* InAl5PAs5 (Cm): PBEsol (remark: doubtful) electron band mass 0.32 m_e
* epsilon-FeSi-type NiSi: PET-MAD-S 1.6 (machine-learned potential) V/N 11.2 Å3/atom; vs observed: NiSi (Pnma): volume 12.09 Å³/atom (diffraction)
* C2Sr-I: PBEsol V/N 18.5 Å3/atom; vs observed: volume 19.09 Å³/atom (diffraction)
* Li2TaNbO6 (P4/m), at 6 GPa: PBEsol calculated band gap 2.07 eV
* CdMnSSe (Cm), strained +1.2% in shear between [010] and [001]: HSEsol calculated band gap 2.27 eV
* ordered AuInS0.5Se1.5 (C2): LDA (remark: doubtful) hole conductivity effective mass (directional harmonic mean) 0.351 m_e
* HfZrO4 (Pc), -1.6% biaxial strain in the (001) plane: CHGNet 0.3.0 (machine-learned potential) strain energy per atom 6.419 meV atom⁻¹, average in-plane normal stress (+ tensile, − compressive) -5.656 GPa
* Bi2SeTe2, ultrathin sheet, +2% in-plane biaxial strain: r2SCAN+D3(BJ) VBM depth below vacuum 5.78 eV
* InGaAl8Sb10 (Cm): PET-MAD-S 1.6 (machine-learned potential) G_Hill 25.82 GPa, modulus of elasticity (Hill average) 66.06 GPa, Poisson's ratio (Voigt–Reuss–Hill average) 0.279, Vickers hardness (empirical model) 3.899 GPa, polycrystalline longitudinal sound velocity 4.337 km/s, polycrystalline shear wave velocity 2.401 km/s
* GaLuO3 (C2/m): PBE crystal density 8.021 g/cm3, avg. NN distance rNN 1.997 Å, a 11.32 Å, b 3.210 Å, lattice angle β of the conventional cell 105.2 degrees, mean distance d_avg of the 6 nearest atoms from the Lu site 2.217 Å; vs observed: GaLuO3 (phase not stated): density 8.8 g/cm³
* NbO4Ru (Cmmm): MACE-MPA-0 (machine-learned potential) G_Hill 58.82 GPa, modulus of elasticity (Hill average) 160.9 GPa, Poisson's ratio (Voigt–Reuss–Hill average) 0.368, polycrystalline longitudinal sound velocity 6.782 km/s, polycrystalline shear wave velocity 3.100 km/s, θD from the mean sound velocity 458.6 K
* BrIn (Cmcm): LDA softest optical mode frequency at q = 0 (negative if unstable) 23.96 1/cm
* Al4O8Sn (C2/m), biaxial ε∥ = -1.5%, (001) plane: SevenNet-0 (machine-learned potential) strain energy per atom 4.919 meV atom⁻¹, average in-plane normal stress (+ tensile, − compressive) -4.830 GPa
* wurtzite GaAs (P63mc): PBE formation energy from the elements -0.36 eV atom⁻¹; vs observed: GaAs (zincblende, F-43m): formation enthalpy -74 kJ/mol, or -0.383 eV/atom
* MgO6Sn5 (P4mm), biaxial ε∥ = +1.5%, (001) plane: r2SCAN+D3(BJ) electron band mass 0.37 m_e
* ordered AlSb0.5As0.5 (P-4m2): PBE0 calculated direct band gap 2.053 eV